- chalcopyrite AgGaSe2, +1.6% uniaxial strain along [110]: evGW0@r²SCAN calculated E_g 1.38 eV [measured: unstrained AgGaSe2 (I-42d): band gap = 1.76 eV (powder, room-temperature reflectance)]